{"formula": "MnP-type platinum monosilicide (010)", "case": "7.2 Å film", "xc": "revPBE", "workfunction [eV]": 4.76, "observed": "PtSi (Pnma): work function 5.4 eV (approximate mid-value of reported values)"}
{"formula": "Ti3Se4", "sg": "P6_3/m", "xc": "BLYP", "average DOS within approximately ±0.4 eV of the Fermi level [states/eV per atom]": 0.606}
{"formula": "TaMoS2Se2", "sg": "P-6m2", "case": "neutral Cu interstitial, 24-atom cell, from the pure elements", "xc": "PBE", "remark": "doubtful: it includes the strain energy of another functional's geometry", "formation energy E_f [eV]": 0.44}
{"formula": "InGaAlP3", "sg": "Imm2", "case": "Ge on the P site (Ge_P) (next to 2 Al and 2 In), 1 in 15", "xc": "PBEsol", "substitution energy [eV]": 1.88}
{"formula": "GaAlPAs", "sg": "P3m1", "case": "Si on the Ga site (Si_Ga) (next to 3 As and 1 P), 1 in 8", "xc": "PBEsol", "substitution energy [eV]": 1.21}
{"formula": "calcium diantimonide (CaSb2)", "case": "(010)-oriented slab, about 9 Å thick, with Ba for the outermost Ca", "xc": "LDA", "workfunction [eV]": 3.04}
{"formula": "TiZrSnSiO8", "sg": "P-1", "xc": "PBE", "computed bandgap [eV]": 1.64}
{"formula": "CaIrO3", "sg": "Cmcm", "xc": "SevenNet-l3i5 (machine-learned potential)", "volume per atom [Å^3/atom]": 11.7, "observed": "volume 11.30 Å³/atom (100 K, diffraction)"}
{"formula": "rock-salt yttrium monosulphide (001)", "sg": "Fm-3m", "case": "13.8 Å film", "xc": "r²SCAN+rVV10", "workfunction [eV]": 2.38}
{"formula": "B2 cobalt monoaluminide", "sg": "Pm-3m", "xc": "PET-MAD-S 1.6 (machine-learned potential)", "volume per atom [Å^3/atom]": 11.2}
{"formula": "Rb2Pb2Cl3IBr2", "sg": "Pmm2", "xc": "PBE0", "computed bandgap [eV]": 3.13}
{"formula": "Rb2ClF", "sg": "P4/mmm", "xc": "LAK", "electron band mass [m_e]": 0.47}